Formula, Symmetry, Case, Theory, Remark, Result, lab value
orthorhombic CO (carbon monoxide), Pnma, at 1 GPa, HSE06+D3, -, computed electronic band gap 7.07 eV, -
C5H5Cl3Ti, P21/m, at 1 GPa, r²SCAN+D3(BJ), -, distance from titanium to the furthest atom in its first coordination sphere 2.343 Å; volume change -7.065 %, -
BaCaMnO4, I4mm, +1.5% uniaxial strain along [001], DFT-r2SCAN, doubtful, m_e* 0.41 m_0, -
triclinic C₄H₆N₄O₃S₂, P-1, -1% biaxial strain in the (100) plane, DFT (LDA), doubtful, m_e* 3.35 m_0, -
monoclinic TiSn₃S₄Te₄, C2, -, DFT-r2SCAN, -, enthalpy of formation -0.48 eV per atom, -
WAs2, I4/mcm, on the lattice of WSb2, DFT-r2SCAN, -, mean nearest-neighbor separation 2.856 Å; average distance from the As site to its 5 nearest neighbors 2.883 Å, -
Sr2Fe2OSe2F2, I4/mmm, spins alternating (101) planes, DFT-PBEsol, -, "near-Fermi-level density of states (DOS, window half-width ≈ 0.2 eV) 0.651 states/eV per atom; largest local spin magnetic moment μ_spin 3.008 μ_B; relative energy vs. the run started from ferromagnetic order 49.89 meV per Fe atom", -
monoclinic Y₄SnSbS₂, P2/m, -0.8% biaxial strain in the (010) plane, DFT-PBEsol, -, mean atomic volume 24.2 A^3/atom, -
monoclinic Al₃GaO₄, C2, +1% biaxial strain in the (001) plane, DFT-PBEsol, -, hole eff. mass (directional harmonic avg.) 1.091 m_0; median energy of optical transitions 6.359 eV; elastic strain energy 2.100 meV per atom; average in-plane stress (tensile positive) 2.874 GPa, -
orthorhombic Mo₃NbW₂Ag₂, Pmm2, at 3 GPa, SOGGA, -, "near-Fermi-level density of states (DOS, window half-width ≈ 0.2 eV) 0.894 states/eV per atom", -
monoclinic CaNaAuGeS₄, C2, -4.5% biaxial strain in the (010) plane, GLLB-SC, -, m_e* 0.55 m_0, -
monoclinic Ba₂Sr₄N₃H₃, C2/m, +0.5% biaxial strain in the (010) plane, DFT-HSE06, -, m_e* 0.59 m_0, -
tetragonal Cs₂CrF₄, I4/mmm, -, DFT-r2SCAN, not the ground state, enthalpy of formation -2.88 eV per atom, -
tetragonal CsTl₂NbTe₄, I-42m, -, AK13, doubtful, m_e* 1.66 m_0, -
tetragonal Pt₅CuP, P4/mmm, -1.2% uniaxial strain along [100], BEEF-vdW, -, mean atomic volume 15.4 A^3/atom, -
Sr5Se2S2Te, Immm, -, DFT-r2SCAN, -, hole eff. mass (directional harmonic avg.) 0.498 m_0, -
Ta4Mo2C3, P3m1, -, DFT-PBEsol, -, "near-Fermi-level density of states (DOS, window half-width ≈ 0.2 eV) 0.347 states/eV per atom", -
rhombohedral W₂CoPtSi₂, R-3m, -, HSE03, -, mean atomic volume 16.0 A^3/atom, -
tetragonal FeCo₅Ga₄, P4/mmm, -, DFT-r2SCAN, -, "near-Fermi-level density of states (DOS, window half-width ≈ 0.2 eV) 0.352 states/eV per atom; spin polarisation near the Fermi level 44.61 %; largest local spin magnetic moment μ_spin 2.981 μ_B", -
hexagonal TaN (tantalum nitride), P6₃/mmc, -, DFT-r2SCAN, doubtful, mean atomic volume 10.6 A^3/atom, volume = 9.89 Å³/atom (diffraction)
monoclinic HfZrAg₈, C2/m, +1.2% uniaxial strain along [100], DFT-r2SCAN, -, "near-Fermi-level density of states (DOS, window half-width ≈ 0.2 eV) 0.417 states/eV per atom; elastic strain energy 0.587 meV per atom; stress along the uniaxial loading direction (positive for tension) 1.026 GPa", -
monoclinic Zn₂Pb₄I₁₁Br, Pm, -, DFT (LDA), doubtful: it includes the strain energy of another functional's geometry, enthalpy of formation -0.85 eV per atom, -
PuZn2, Fd-3m, -, DFT-PBEsol, -, ρ 11.66 g cm⁻³; mean nearest-neighbor separation 2.816 Å; unit-cell edge length a 7.531 Å; average distance from the Zn site to its 6 nearest neighbors 2.663 Å, "density = 10.54 g/cm³ (Cu2Mg type, from X-ray cell), a = 7.747 Å (Cu2Mg type, Zn-rich limit)"
tetragonal La₂AsBi, P4/mmm, -, DFT-r2SCAN, -, computed electronic band gap 0.00 eV, -